Calculated properties

PdRhTeO6 [P-31c] by HSE06 -> computed smallest valence-to-conduction band separation at the same k-point 0.74 eV
V$_{2}$O$_{3}$ [Pbca] by r²SCAN+U -> average volume per atom 10 Å³/atom; vs expt.: V2O3 (R-3c): volume = 9.88 Å³/atom (diffraction)
La$_{2}$PdAg [P2$_{1}$/m] by r2SCAN -> main component V$_{zz}$ of the EFG tensor at Pd 3.59 ×10²¹ V/m², electric field gradient asymmetry η at the palladium nucleus 0.81, abs(C$_{Q}$) for Pd 57.2 MHz, max. NQR freq. (Pd) 15.6 MHz, main component V$_{zz}$ of the EFG tensor at Ag -6.69 ×10²¹ V/m², electric field gradient asymmetry η at the silver nucleus 0.88
CaRuSi [P4/nmm] by r2SCAN -> interband contribution to ε$_{2}$ at 0.5 eV 2.2, interband contribution to ε$_{2}$ at 0.75 eV 13, interband contribution to ε$_{2}$ at 1 eV 42, interband contribution to ε$_{2}$ at 1.25 eV 26, interband contribution to ε$_{2}$ at 1.5 eV 17, interband contribution to ε$_{2}$ at 2 eV 12